{"compound": "rhombohedral PtNi3Cu3Al", "space_group": "R3m, No. 160", "method": "EAM (force field)", "volume [Å³ per atom]": 12.2}
{"compound": "tetragonal ErFeGa5", "space_group": "P4/mmm, No. 123", "method": "PET-OMat-S (machine-learned potential)", "bulk modulus B0 [GPa]": 85}
{"compound": "monoclinic Mg2P2O7", "space_group": "P2_1/c, No. 14", "method": "r2SCAN meta-GGA", "volume [Å³ per atom]": 10.5, "experiment": "Mg2P2O7 (C2/m): volume = 10.69 Å³/atom (diffraction)"}
{"compound": "RbInBiH", "space_group": "P3m1", "method": "r2SCAN+rVV10", "polycrystalline shear modulus in the Voigt-Reuss-Hill approximation [GPa]": 13.96, "Young's modulus (Voigt–Reuss–Hill average) [GPa]": 34.62, "elastic tensor component C11 [GPa]": 58.29, "elastic tensor component C12 [GPa]": 18.71, "elastic tensor component C13 [GPa]": 12.20}
{"compound": "simple cubic Si", "system": "Pm-3m starting model", "method": "r2SCAN+rVV10", "unit-cell edge length a [Å]": 2.523, "density [g/cm3]": 2.905, "nearest-neighbor distance averaged over all atoms [Å]": 2.523, "shortest Si nearest-neighbor distance [Å]": 2.523, "experiment": "Si (cubic, Fd-3m): density = 2.33 g/cm³ (298 K)"}
{"compound": "orthorhombic Mn2Li3Au3", "space_group": "Pmmm, No. 47", "method": "DFT (PBEsol)", "remark": "not the ground state", "magnetic moment per atom [Bohr magnetons per atom]": 0.99}
{"compound": "BaRh2Ge2", "space_group": "I4/mmm", "method": "r2SCAN meta-GGA", "near-Fermi-level density of states (DOS, window half-width ≈ 0.2 eV) [states/eV per atom]": 0.242}
{"compound": "C8H8I4", "space_group": "P21/c", "system": "on the lattice of C8H8Br4", "method": "rVV10", "average electron effective mass [m0]": 1.35}
{"compound": "orthorhombic CSe2", "space_group": "Cmce, No. 64", "system": "pressure: 0.5 GPa", "method": "HSE06+D3", "calculated band gap [eV]": 2.93}
{"compound": "trigonal RhSeBr", "space_group": "P3m1, No. 156", "method": "BEEF-vdW", "remark": "without LO-TO splitting", "highest Γ-point phonon frequency [cm⁻¹]": 269}
{"compound": "Ni3Co2", "space_group": "Cmmm", "system": "on the lattice of Rh3Co2", "method": "AM05", "near-Fermi-level density of states (DOS, window half-width ≈ 0.2 eV) [states/eV per atom]": 1.529, "spin polarization near the Fermi level [%]": -77.69, "largest atomic spin magnetic moment [μB]": 1.811}
{"compound": "alpha-NiS", "system": "biaxial ε∥ = -1.5%, (0001) plane", "method": "r2SCAN meta-GGA", "volume [Å³ per atom]": 12.9, "experiment": "unstrained NiS (P63/mmc): volume = 13.60 Å³/atom (diffraction)"}